c-BP (under uniaxial strain of +2% in the [110] direction, other dimensions fixed) was studied in B1WC, where its calculated smallest valence-to-conduction band gap at the same k-point equals 4.166 eV. Measurements on BP (F-43m) find a smallest direct gap of 4.25 eV (film, photo- and electroreflectance).